Calculated properties

- Fe3CoNi8 in P2/m, uniaxial strain ∥ [001]: +0.75%: DFT-LDA net magnetization 1.29 μ_B/atom
- AgAuCu2In8 in P422: r2SCAN meta-GGA D(E) averaged from about 0.4 eV below to about 0.4 eV above EF 0.326 states/eV per atom
- rock-salt lithium fluoride, biaxial ε∥ = -0.5%, (001) plane: DFT (PBE) total (electronic + ionic) dielectric constant 10.6; vs experimental value: unstrained LiF (Fm-3m): static permittivity 9.2 (bulk value)
- scandium monotelluride in P6_3/mmc, uniaxial strain ∥ [0001]: +3%: AM05 volume 24.8 Å³/atom; vs experimental value: unstrained ScTe (P63/mmc): volume 24.71 Å³/atom (293 K, diffraction)